Simulation summary

Sc8C3N (R-3m) by r2SCAN -> heat of formation -0.8 eV per atom
MgZn3O4 (magnesium zinc oxide) (Pmn21) by r2SCAN -> heat of formation -1.9 eV per atom
rhombohedral YOF (R-3m) by r2SCAN -> heat of formation -4.2 eV per atom; vs experiment: formation enthalpy -1235 kJ/mol (powder, 298 K, oxide melt drop solution calorimetry)
BaCl4 (P-1) by r2SCAN+rVV10 -> heat of formation -1.9 eV per atom
Mg0.5Zn0.5SiAs2 (I-42d), random alloy by r2SCAN -> heat of formation -0.3 eV per atom
PdGeTe4 (P2/m) by r2SCAN+rVV10 -> heat of formation -0.2 eV per atom
CaRu0.5Rh0.5O3 (Pnma), substitutionally disordered alloy by r2SCAN -> heat of formation -2.0 eV per atom
Sc3SeBr7 (P3m1) by r2SCAN+rVV10 -> heat of formation -1.9 eV per atom
Ti4CTe5 (C2/m) by r2SCAN+rVV10 -> heat of formation -0.8 eV per atom
W0.75Zr0.25S2 (R3m), substitutionally disordered alloy by r2SCAN+rVV10 -> heat of formation -1.0 eV per atom
Ba7Ta3O15 (barium tantalum oxide) (P1) by r2SCAN -> heat of formation -3.1 eV per atom
AgAl(Te0.375S0.625)2 (I-42d), substitutionally disordered alloy by r2SCAN+rVV10 -> heat of formation -0.7 eV per atom
Ir0.75Pt0.25Ge (Pnma), substitutionally disordered alloy by r2SCAN -> heat of formation -0.4 eV per atom
MgSi0.5Ge0.5P2 (I-42d), substitutionally disordered alloy by r2SCAN -> heat of formation -0.5 eV per atom
GdOAt (P4/nmm) by r2SCAN+rVV10 -> heat of formation -2.9 eV per atom
SrMo0.25Ru0.75O3 (Pm-3m), substitutionally disordered alloy by r2SCAN+U -> heat of formation -2.3 eV per atom
GdAlO3 (gadolinium aluminum oxide) (R-3c) by r2SCAN -> heat of formation -3.6 eV per atom; vs experiment: GdAlO3 (perovskite, Pnma): formation enthalpy -1785 kJ/mol (298 K)
chalcopyrite CuGaS2 (I-42d) by r2SCAN -> heat of formation -0.7 eV per atom
Ta0.722Cr0.278Si2 (P6222), random alloy by r2SCAN -> heat of formation -0.3 eV per atom
Cu2ZnGe0.375Sn0.625S4 (I-42m), random alloy by r2SCAN -> heat of formation -0.6 eV per atom
β'-Mo9O26 by r2SCAN -> heat of formation -2.1 eV per atom; vs experiment: Mo9O26 (phase not stated): formation enthalpy -6531 kJ/mol
Ag3PSe4 (Pmn21) by r2SCAN -> heat of formation -0.2 eV per atom
CrB4 (Pnnm) by r2SCAN -> heat of formation -0.3 eV per atom
Gd0.5Ho0.5TaO4 (P2/c), substitutionally disordered alloy by r2SCAN -> heat of formation -3.6 eV per atom